First-principles data

r2SCAN meta-GGA gives Nb4GeAs3 in C2 a bulk modulus of 167 GPa.
r2SCAN+U gives MnF2 (manganese difluoride) in #225 a net moment per magnetic atom with spins free to turn of 0.00 μB.
r2SCAN+U+rVV10 gives Be2MnI6 in Ibam a density of 4.28 g/cm³ and an energy above competing phases of 38 meV/atom.
r2SCAN meta-GGA predicts that the lithium manganese niobium telluride LiMnNbTe4 in #82 has a volume of 35.0 Å³ per atom.
HSE06 hybrid DFT predicts that the cesium aluminum fluoride Cs5Al2F11 in #99 has a computed least direct gap of 6.44 eV.
HSE06 hybrid DFT gives NaLiC2O4 in P1 a computed band gap of 5.29 eV.
HSE06 hybrid DFT gives CsCoO2 in Fdd2 a largest atomic moment of 2.79 μB, a magnetisation of 0.00 T and a lead of parallel spins over the best other order of -276 meV per magnetic atom. Experiment gives CsCoO2 (Cmce) an ordered moment of 2.628 μB (for Co, 300 K, neutron powder diffraction).
r2SCAN meta-GGA gives Hf2Mn3Fe in P63/mmc a net moment of 0.69 μB per atom.
r2SCAN meta-GGA predicts that the La-Pd-Pt compound LaPd2Pt3 in #191 has a volume of 18.5 Å³ per atom.
r2SCAN+U gives the titanium oxide Ti8O11 in #12 a net moment of 0.00 μB per atom.
DFT (PBE) gives the lanthanum manganese gallium oxide La2MnGaO6 in #14 a volume of 12.4 Å³ per atom.
r2SCAN+U gives the lithium iron molybdenum oxide Li5Fe4MoO10 in #12 a volume of 9.2 Å³ per atom.
r2SCAN meta-GGA predicts that CsAgClF2 in #140 has a volume of 22.3 Å³ per atom.
r2SCAN meta-GGA gives Li2FeSi5O12 in #5 a density of 3.38 g/cm³, an energy above competing phases of 85 meV/atom and a cohesive energy of 5.96 eV/atom.
r2SCAN meta-GGA gives the zirconium nickel carbide Zr2NiC2 in #139 a volume of 13.1 Å³ per atom.
r2SCAN meta-GGA gives Be3As2 (beryllium arsenide) in #122 a volume of 14.8 Å³ per atom.
r2SCAN meta-GGA predicts that the potassium palladium telluride K2PdTe2 in #71 has a volume of 32.8 Å³ per atom.
r2SCAN meta-GGA gives the Li-Nd-Cd compound LiNdCd2 in #225 a volume of 23.9 Å³ per atom.
r2SCAN meta-GGA predicts that La2Fe5Co9Zn3 in R3m has a volume of 14.0 Å³ per atom.
r2SCAN meta-GGA predicts that the scandium manganese germanide ScMn8Ge4 in #191 has an energy of formation of -0.15 eV per atom.
r2SCAN meta-GGA gives CuZn2AlTe4 in Pmn21 a density of 5.43 g/cm³, an energy above competing phases of 6 meV/atom and a cohesive energy of 2.93 eV/atom.
r2SCAN meta-GGA predicts that the barium cobalt fluoride BaCoF4 in #36 has a net moment of 0.00 μB per atom.
HSE06 hybrid DFT gives Cs2PdCl6 (cesium hexachloropalladate) in #225 a computed least direct gap of 2.60 eV.
r2SCAN meta-GGA predicts that the sodium chromium hydride Na3Cr2H9 in #146 has a net moment of 0.43 μB per atom.
the learned potential PET-MAD (at r2SCAN's structures) predicts that NbBe3 in R-3m has a formation energy by a learned potential of -0.267 eV per atom, a height above the mixture of other formulas by a learned potential of -60 meV per atom and a pressure by a learned potential at DFT's cell of -0.3 GPa.
r2SCAN+U predicts that BiMnO3 in R3 has a largest atomic moment of 3.83 μB, a magnetisation of 0.75 T and a size of the spin polarisation at Fermi level of 100 %. As measured, BiMnO3 (monoclinic perovskite, C2) has an ordered moment of 3.2 μB (for Mn, 20 K, neutron powder diffraction). As measured, BiMnO3 (monoclinic perovskite, C2/c) has a saturation moment per atom of 0.72 μB.
r2SCAN+U predicts that the calcium manganese oxide CaMnO2 in #59 has a net moment of 0.00 μB per atom.
r2SCAN meta-GGA gives the hafnium iridium boride HfIr3B2 in #191 an energy of formation of -0.59 eV per atom.
r2SCAN+D4 gives ClO (chlorine monoxide) in #2 a volume of 19.7 Å³ per atom.
r2SCAN+rVV10 predicts that the cesium silver mercury telluride CsAgHgTe2 in #119 has a volume of 33.1 Å³ per atom.
r2SCAN meta-GGA gives the strontium titanium oxide SrTi2O5 in #59 a volume of 13.7 Å³ per atom. In the lab, SrTi2O5 (Cmm2) shows a volume of 24.65 Å³/atom (diffraction).
r2SCAN meta-GGA gives the cesium copper chromium selenide CsCu2CrSe4 in #40 a net moment of 0.12 μB per atom.